Formula; Space group; System; Method; Remark; Result; measured
orthorhombic ScInN₂; Pmm2; C at the N position (site 5 of 6), 8.33% C; PBE0; -; calculated occupied-unoccupied gap 0.000 eV; -
hexagonal NbSiC₂; P6₃mc; -; DFT-r2SCAN; -; density of states within about 0.4 eV of the Fermi energy 0.388 states/eV per atom; -
monoclinic HfZrVTiO₈; Pm; -; DFT-PBE; doubtful: the gap is so narrow that the bands may be inverted; direction-averaged hole mass mh (harmonic mean) 4.745 m_e; -
C15 ScIr2; Fd-3m; neutral Ir-on-Sc antisite, 24-atom cell, Ir-rich; DFT-PBEsol; -; ΔEf 1.5 eV; -
triclinic SnGeCSi₅; P1; neutral vacancy on the Si sublattice (site 4 of 5), 32-atom cell; DFT-r2SCAN; -; density of states within about 0.4 eV of the Fermi energy 0.154 states/eV per atom; -
tetragonal HfTaC₂; P4/mmm; (110) face, 6.8 Å film; DFT-PBEsol; -; "avg. NN distance rNN 2.202 Å; height difference between the highest and lowest nuclei in the film 4.584 Å; minimum nearest-neighbour distance 2.088 Å"; -
orthorhombic SnGe₂N₄; Imma; neutral vacancy on the Ge sublattice (6-fold site), 28-atom cell, from the pure elements; DFT-PBE; doubtful; ΔEf 6.3 eV; -
monoclinic Ge₃Si₃N₈; Cc; Al at the Ge position (site 1 of 3), 1 in 6; DFT (LDA); doubtful: it includes the strain energy of another functional's geometry; energy of substitution -1.0 eV; -
orthorhombic indium(I) bromide; Cmcm; two-dimensional (2D) nanosheet, 2 layers; SCAN; -; calculated E_gap 1.8 eV; InBr (Cmcm): band gap = 2.13 eV (an indirect exciton gap, at 2 K, by wavelength-modulated absorption, on a single crystal)
tetragonal TaNbC₂; P4/mmm; (110) face, 8.9 Å film; DFT-PBE; doubtful; density of states within about 0.2 eV of the Fermi energy 0.417 states/eV per atom; -
trigonal Cd₃S₂Se; P3̄m1; Bi at the S position, 25% Bi; rev-vdW-DF2; -; density of states within about 0.4 eV of the Fermi energy 0.149 states/eV per atom; -
anatase-type zirconia; -; (100) face, 8.1 Å film; MACE-MPA-0 (machine-learned potential); -; E_surf 0.8 J m-2; ZrO2 (monoclinic, P21/c): mean surface energy = 2.9 J/m² (surface enthalpy, hydrated surface, averaged over facets, calorimetry on nanoparticles)